Computed values

MS1 predicts that TaIrCoAl [R3m, rhombohedral] has a largest spin moment on one atom of 1.651 μB. MS0 predicts that ZnCuMo2O8 [P-1] has a largest spin moment on one atom of 0.692 μB. PBEsol gives CsCr₅S₈ [C2/m, monoclinic] (remark: not the ground state) a largest spin moment on one atom of 2.768 μB. MS0 predicts that the point defect V_Sb⁰ in ordered GaP₀.₇₅Sb₀.₂₅ [I4̄2m, tetragonal] (calculated in a cell of 32 atoms) has a largest spin moment on one atom of 0.074 μB. HSE06 gives the point defect V_Bi⁰ (site 2 of 2) in ordered Cs₀.₅Rb₀.₅MgBi [P4mm, tetragonal] (calculated in a cell of 48 atoms) a largest spin moment on one atom of 0.008 μB. PBEsol predicts that BaInVF₆ [P3m1, trigonal] has a largest spin moment on one atom of 1.586 μB. r²SCAN+D3(BJ)-ATM predicts that Sr₄RuGaO₈ [Cmmm, orthorhombic] (remark: not the ground state) has a largest spin moment on one atom of 1.712 μB. PBEsol gives the point defect H_O (next to 2 Zr) in ordered PbZr₀.₅Ti₀.₅O₃ [Cm, monoclinic] (1/18 substitution) a largest spin moment on one atom of 0.204 μB. r2SCAN gives Ni₃Sb₄O₆F₆ [I4̄3m, cubic] (remark: not the ground state) a largest spin moment on one atom of 1.754 μB. vdW-DF2 gives Ni₂Ge₃O₈(110) surface [C2/m, monoclinic] (9.8 Å thin film) a largest spin moment on one atom of 1.614 μB. LDA predicts that a 2D sheet of MgVI₄ [P2/m, monoclinic] (1-layer) has a largest spin moment on one atom of 2.497 μB. r2SCAN gives ZrVO₄ [P2/c, monoclinic] a largest spin moment on one atom of 0.828 μB. PBEsol gives EuSnF7 [P21] a largest spin moment on one atom of 5.934 μB. PBEsol predicts that the point defect Hf_Al in orthorhombic perovskite ScAlO₃ (1/8 substitution) (remark: doubtful: differences from other cells or methods may come from unequal k-meshes, smearings or other settings) has a largest spin moment on one atom of 0.148 μB. HSE06 gives Fe₃Al(100) surface [I4/mmm, tetragonal] (8.0 Å thin film) a largest spin moment on one atom of 3.155 μB. HSE06 predicts that Nb₂MoSe₄Te₂ [P3m1, trigonal] has a largest spin moment on one atom of 0.726 μB. r²SCAN+rVV10 gives RbMgCrF₆ [P312, trigonal] a largest spin moment on one atom of 2.553 μB. mBEEF gives Na₂FeGeS₄ [I4̄, tetragonal] a largest spin moment on one atom of 3.426 μB. r²SCAN+rVV10 gives CaCu3SiGe3O12 [R-3] a largest spin moment on one atom of 0.686 μB and an energy of mixing from CaCu3Ge4O12 and CaCu3Si4O12 in the Im-3 structure of 5.782 meV/atom. r²SCAN-L gives elpasolite-type K₂LiFeF₆ a largest spin moment on one atom of 4.133 μB. PBEsol predicts that Ba₂PoMnO₆(110) surface [Fm3̄m, cubic] (11.6 Å thin film) (remark: not the ground state) has a largest spin moment on one atom of 2.567 μB. PBEsol predicts that MnSe [Amm2, orthorhombic] has a largest spin moment on one atom of 3.621 μB. PBEsol+SOC gives the point defect Ca_Mg in MgCe₂Cu₂ [P4/mbm, tetragonal] (1/6 substitution) a largest spin moment on one atom of 0.130 μB and a largest orbital moment on one atom, in size of 0.092 μB. r²SCAN+rVV10 gives Ca₃ZnMnO₆ [R3̄c, rhombohedral] (remark: not the ground state) a largest spin moment on one atom of 2.601 μB. Experiment gives Ca3ZnMnO6 (R-3c) an ordered moment of 2.43 μB (for Mn, neutron powder diffraction). PBEsol+U predicts that NiSnO3 [R3c] has a largest spin moment on one atom of 1.726 μB. r2SCAN predicts that the point defect Moᵢ⁰ in Fr₂MoOCl₅ [I4mm, tetragonal] (calculated in a cell of 36 atoms) (remark: doubtful) has a largest spin moment on one atom of 2.035 μB. vdW-DF-C09 predicts that MgMoF₆ [C2/m, monoclinic] has a largest spin moment on one atom of 1.585 μB. PBEsol predicts that Sc₆ReO₁₂(112̄0) surface [R3̄, rhombohedral] (9.2 Å thin film) has a largest spin moment on one atom of 0.426 μB. HSE06 gives MgZnVO4 [Imma] a largest spin moment on one atom of 0.955 μB. HLE16 gives NaLiMnBr2Cl2 [Pm] a largest spin moment on one atom of 4.655 μB. r²SCAN+rVV10 gives the point defect Ga_Nb in double perovskite Sr₂AlNbO₆ (1/4 substitution) a largest spin moment on one atom of 0.195 μB. HSEsol gives the (010) surface of MnFe3Co [Imm2] (3.5 Å film) (remark: doubtful: the result may owe much to the strain of another method's geometry) a largest spin moment on one atom of 3.976 μB.